Computed values

Formula; Space group; System; Method; Result; experiment
Mg₂SeTe; No. 123; -; WC; average electron effective mass 0.24 m0; -
Be₂PAt; No. 122; -; N12-SX; calculated Eg 2.17 eV; -
MgFrI₃; No. 194; -; OFR2; mean atomic volume 40.0 Å^3/atom; -
AlPdTi; No. 189; -; PBEsol; bulk resistivity at room temperature 82.3 μΩ cm; -
Au₂YMg₂; No. 139; -; MACE-MPA-0 (machine-learned potential); "elastic tensor component C11 65.65 GPa; elastic tensor component C12 71.21 GPa; elastic tensor component C13 54.81 GPa; elastic tensor component C33 115.5 GPa; elastic tensor component C44 20.43 GPa"; -
GaScSeTe2; R-3m; -; r2SCAN+rVV10+SOC; density of states within about 0.2 eV of the Fermi energy 0.293 states/eV per atom; -
AgCuSrBa; No. 216; -; HSE06; "density of states within about 0.2 eV of the Fermi energy 0.723 states/eV per atom; average vF 5.209 10⁵ m/s; G_VRH 12.99 GPa; aggregate Young's modulus Y (VRH) 32.98 GPa; elastic tensor component C11 42.58 GPa; elastic tensor component C12 14.46 GPa"; -
InAl₅As₄Bi₂; No. 156; keeping the InAl₅As₄Sb₂ lattice; r2SCAN; "average distance from each atom to its closest neighbor 2.522 Å; average nearest-neighbor distance at the 4-coordinate Bi site 2.698 Å"; -
Pd₃Rh₂; No. 139; -; r2SCAN; "ρ 12.09 g/cm3; average distance from each atom to its closest neighbor 2.713 Å; a-axis lattice constant 2.741 Å; unit-cell edge length c 19.20 Å; average nearest-neighbor distance at the 12-coordinate Pd site 2.739 Å"; -
SrLiP; No. 194; -; TPSS; calculated Eg 1.39 eV; -
CuBC₄N₄; No. 215; -; PET-OMAD-S (machine-learned potential); mean atomic volume 15.5 Å^3/atom; -
Ga₂Ru; No. 123; -; HSE06; formation energy per atom -0.44 eV/atom; Ga2Ru (Fddd): formation enthalpy -123 kJ/mol (powder, high-temperature direct synthesis calorimetry)
Ni₃IrLu₂; No. 166; -; HSE06; calculated Eg 0.00 eV; -
Ga₂InS₂Se; No. 8; -; r2SCAN+rVV10+SOC; mean atomic volume 24.8 Å^3/atom; -
TiAs₂S₆; No. 146; -0.75% isotropic strain within the (0001) plane; rVV10; calculated lowest direct band-gap energy E_dir 1.235 eV; -
Hg₃MgTe₄; No. 156; -; PBEsol; formation energy per atom -0.31 eV/atom; -